DFT results

When EuTe (Fm-3m) is measured, the volume is 35.68 Å³/atom (diffraction). rock-salt EuTe [Fm-3m] was studied in rVV10, where its average volume per atom equals 34.9 Å³ per atom.
Within optB88-vdW, NiNb2O6 [#60] is found to have a ΔE_f of -2.49 eV/atom.
NbI5 [P-1] (on the r2SCAN+rVV10 structure) was studied in G0W0@r²SCAN, plus r²SCAN's shift by spin-orbit coupling, where its computed minimum direct energy gap equals 1.36 eV.
As measured, KBO2 (R-3c) has a formation enthalpy of -2.543 eV/atom (298.15 K). Within rVV10, KBO2 [R-3c] is found to have a ΔE_f of -2.44 eV/atom.
In experiments on GeO2 (P42/mnm), the shear modulus is 150.8 GPa (rutile structure, 298 K, isotropic average), the Young's modulus is 378 GPa (tetragonal), the Poisson's ratio is 0.26 (tetragonal, isotropic average), the C11 is 337.2 GPa (rutile structure, 298 K), the C12 is 188.2 GPa (rutile structure, 298 K) and the C13 is 187.4 GPa (single crystal, ultrasonics). rutile GeO2 [#136] was studied in HSE06+D3, where its G_iso equals 155 GPa, its polycrystalline Young's modulus E equals 391 GPa, its ν_iso equals 0.257, its elastic stiffness coefficient c11 equals 348 GPa, its elastic stiffness coefficient c12 equals 202 GPa and its elastic stiffness coefficient c13 equals 189 GPa.
When TaC (Fm-3m) is measured, the bulk modulus is 344 GPa (room-temperature experiment of Brown et al. 1966). rock-salt TaC was studied in SCAN, where its bulk elastic modulus equals 348 GPa.
Experiment gives SrSiO3 (C2/c) a volume of 14.92 Å³/atom (293 K, diffraction). alpha-SrSiO3 [C2/c] was studied in HSE06, where its average volume per atom equals 15.0 Å³ per atom.
In experiments on BiOBr (P4/nmm), the volume is 20.64 Å³/atom (diffraction). tetragonal BiOBr [#129] was studied in vdW-DF2, where its average volume per atom equals 23.8 Å³ per atom.